DFT results

1. SrLi₅ [P6/mmm]: r2SCAN net magnetic moment 0.00 μB/atom
2. vacancy-ordered double perovskite cesium hexabromohafnate, gap: HSE06: the Bethe-Salpeter equation (on r2SCAN's bands, from HSE06's gap) photon energy of the first bright exciton (counted from HSE06's gap) 3.30 eV
3. AlPO₄ (aluminum orthophosphate) [P3₁21]: r2SCAN volume 15.8 Å³/atom; vs experiment: AlPO4 (P-43n): volume 20.21 Å³/atom (20 K, diffraction)
4. rock-salt LiCl [Fm-3m]: r2SCAN volume 16.8 Å³/atom; vs experiment: volume 17.00 Å³/atom (diffraction)
5. GdRbCs₄Te₄ [I222]: PBE density 3.69 g/cm³, energy above competing phases 34 meV/atom, cohesive energy 2.85 eV/atom
6. Cs2PbF6 [Fm-3m]: r2SCANh net magnetic moment 0.00 μB/atom
7. HgNa₂O₂ [I4/mmm]: an optimally tuned hybrid (PBE-based) tuned share of exact exchange at short range 24.3 %, spread of the Wannier function that it's tuned on 0.99 Å²
8. InNd₂Ge₂ [P4/mbm]: r2SCAN formation energy -0.85 eV/atom
9. Sn₄Cs₂Se₉ [C2]: HSE06 computed band gap 2.08 eV
10. CaNH (calcium imide) [Pnma]: HSE06 computed band gap 3.24 eV
11. Ba2Mg3As2Te2 [P2/m]: r2SCAN+rVV10 density 4.36 g/cm³, energy above competing phases 101 meV/atom, cohesive energy 3.60 eV/atom
12. BaVB₂O₆ [R3̄]: r2SCAN formation energy -2.81 eV/atom
13. PdCa₃Br₄ [P3̄m1]: r2SCAN+rVV10 mass that the first step gives off as Br 14.6 %
14. CaRbSb [P4/nmm]: r2SCAN formation energy -1.00 eV/atom
15. PbSnB₂O₆ [R3̄c]: r2SCAN density 6.07 g/cm³, energy above competing phases 0 meV/atom, cohesive energy 5.70 eV/atom
16. BaMnSi2O6 [Pmn21]: r2SCAN+U net magnetic moment 0.00 μB/atom
17. SiO₂N [Cmc2₁]: r2SCAN net magnetic moment 0.00 μB/atom
18. Be₃As₂ (beryllium arsenide) [P4₂/nmc]: diffusion Monte Carlo on cohesion (with LDA's fixed nodes) cohesive energy by diffusion Monte Carlo 3.29 eV per atom
19. NbO-type tungsten mononitride, nonmagnetic calculation: r2SCAN volume 11.5 Å³/atom; vs experiment: WN (P-6m2): volume 10.23 Å³/atom (diffraction)
20. MnLaCaO₄ [I4mm]: r2SCAN+U density 5.47 g/cm³, energy above competing phases 60 meV/atom, states at Fermi level 0.16 per eV per atom
21. TaLiN₂ [R3̄m], nonmagnetic calculation: r2SCAN computed band gap 1.50 eV
22. C14 Mn₂Nb: r2SCAN volume 14.7 Å³/atom
23. RhDyGe₂ [Immm]: r2SCAN formation energy -0.90 eV/atom
24. Cr₃SBr₇ [P3m1]: r2SCAN magnetisation μ0M in r2SCAN 0.39 T